First-principles data

coloradoite (mercury telluride) by DFT-PBEsol -> theoretical band gap 0.00 eV; vs measured: band gap = 0 eV (a semimetal, at an unstated temperature)
calcium pyroniobate in Cmc21, orthorhombic by DFT-HSE06 -> volume 13.0 Å³/atom; vs measured: Ca2Nb2O7 (Pna21): volume = 12.73 Å³/atom (293 K, diffraction)
TlCl2Br in Cm, at 1.5 GPa by HSE06+D3 -> lattice constant a 6.600 Å, lattice constant b 11.38 Å, lattice constant c 6.323 Å, density 5.281 g/cm³, mean distance to the nearest neighbour 2.613 Å, shortest distance from Tl to its first shell of neighbours 2.576 Å
Al3Ga2N5 in Imm2, orthorhombic by DFT (LDA) -> mean electron effective mass 0.27 m_e
BiMgRb in P4/nmm, tetragonal, under biaxial strain of -2.25% in the (110) plane by DFT-HSE06 -> theoretical smallest direct gap 1.035 eV, energy relative to the unstrained cell 5.281 meV/atom, mean in-plane stress, positive in tension -1.105 GPa
germanium tetrafluoride in I-43m, cubic, at 4 GPa by PBEsol+D3 -> lowest optical phonon at the zone centre (negative if imaginary) 148.4 cm⁻¹
Co2SrGeP in I4mm, tetragonal by OFR2 (remark: doubtful: it includes the strain energy of another functional's geometry) -> formation energy -0.66 eV/atom
Nb3In in Pm-3n, at 6 GPa by r2SCAN+SOC -> volume 18.1 Å³/atom; vs measured: Nb3In (Pm-3n) at ambient pressure: volume = 18.64 Å³/atom (diffraction)
GaFe5 in C2/m, monoclinic, uniaxially strained by +1.6% along [010] by PET-OMat-S (machine-learned potential) -> volume 11.9 Å³/atom
AlV in Pmma, orthorhombic by PET-MAD-S 1.6 (machine-learned potential) -> energy relative to the Cmmm structure -2.53 meV/atom
ZnMg2SSe2 in Cmc21, orthorhombic by DFT-r2SCAN -> lowest optical phonon at the zone centre (negative if imaginary) 63.26 cm⁻¹, mean electronic relative permittivity 4.624, long-wavelength refractive index (mean over directions) 2.150
K2SbBr5 in C2 by HSEsol -> theoretical band gap 2.46 eV
silver sulfide in Cmcm, orthorhombic by DFT-PBEsol (remark: without LO-TO splitting) -> highest zone-center phonon frequency 294 cm-1
spinel zinc gallate, uniaxially strained by +3% along [110] by GFN1-xTB (tight binding) -> volume 11.8 Å³/atom
GaZn3ScO6 in R3m, rhombohedral by DFT-r2SCAN -> lowest optical phonon at the zone centre (negative if imaginary) 61.22 cm⁻¹, mean lattice thermal conductivity at 300 K 19.01 W/(m K), lattice thermal conductivity across the c axis at 300 K 23.90 W/(m K), mean lattice thermal conductivity at 300 K with a single isotope of each element 19.88 W/(m K)
B3AsPSb in Cm, monoclinic by optB86b-vdW (remark: doubtful: it includes the strain energy of another functional's geometry) -> energy of mixing from B3As2Sb and B3P2Sb in the Imm2 structure 3.402 meV/atom
MnNi7 in Fm-3m by DFT-HSE06 -> net magnetic moment 1.18 μB/atom
Cu3CrTeSe3 in R3m, rhombohedral by DFT-r2SCAN -> net magnetic moment 0.13 μB/atom
Ti2HfSiC4 in P3m1, trigonal by DFT-PBEsol -> hole mass (harmonic mean over directions) 1.090 m_e, shear modulus (Hill average) 55.64 GPa, Young's modulus (Hill average) 150.7 GPa, elastic constant C11 273.2 GPa, elastic constant C12 134.9 GPa
KRbH2Cl4 in I422, tetragonal by DFT-r2SCAN -> theoretical band gap 6.19 eV
BeZnSeTe in Pmm2, +1% uniaxial strain along [001] by rMS-RPBEl -> energy relative to the unstrained cell 0.520 meV/atom, uniaxial stress, positive in tension 0.671 GPa
AlCs2H5 in P4/mmm, tetragonal by SCAN -> theoretical band gap 2.55 eV
Cu2ScBaSi2 in P-3m1, trigonal by HISS -> volume 20.1 Å³/atom
Rb4Br2IClF4 in Amm2, orthorhombic by DFT-r2SCAN -> static dielectric constant 7.6